Calculated properties

Calculations on yttrium indium selenide (YInSe3) (space group P3m1, trigonal) with HSE06+D3(BJ) yield a calculated bandgap energy of 1.49 eV.
Calculations on La2SbTe (space group C2/m, monoclinic) with GGA-PBEsol yield an atomic volume of 33.1 A^3/atom.
With HSE, we obtain for HgZnCd2Te4 (space group Pmm2) an average distance d_avg from Cd to the 4 nearest atoms of 2.832 Å.
With r²SCAN, we obtain for calcium magnesium telluride (Ca3MgTe4) (space group Pm-3m, cubic) an average electron effective mass of 0.17 m_e.
With r²SCAN, we obtain for Zn4SSe2Te (space group Amm2, orthorhombic) a hole effective mass m_h* harmonically averaged over directions of 0.278 m_e.
With N12, we obtain for yttrium aluminum germanide (YAlGe) (space group P21/m, monoclinic) a density of states within about 0.4 eV of the Fermi energy of 0.295 states/eV per atom.
Calculations on CdIr2Sn2 (space group P-3m1) with HISS yield an atomic volume of 19.0 A^3/atom.
Calculations on intermetallic Pd4PtAg4 (space group I4/mmm, tetragonal) (+1% uniaxial deformation along [001]) with EAM (force field) (remark: without LO-TO splitting) yield a highest phonon wavenumber at q = 0 (without LO–TO splitting) of 178 cm^-1.
With SevenNet-0 (machine-learned potential), we obtain for palmierite-type Ba3Nb2O8 (space group R-3m) an atomic volume of 18.2 A^3/atom. Measurements on it find a volume of 17.29 Å³/atom (diffraction).
Calculations on zirconium titanium nitride (ZrTi2N) (space group Cmmm, orthorhombic) with LDA yield an atomic volume of 14.4 A^3/atom.
With GGA-PBEsol, we obtain for Ga4In2PSb5 (space group P3m1, trigonal) (+2.4% (11-20) biaxial strain) (remark: without LO-TO splitting) a highest phonon wavenumber at q = 0 (without LO–TO splitting) of 317 cm^-1.
With r2SCAN+D4, we obtain for half-Heusler MgAgSb a calculated bandgap energy of 0.00 eV. Experiment gives MgAgSb (I-4c2) a band gap of 0.16 eV (estimate from experiment).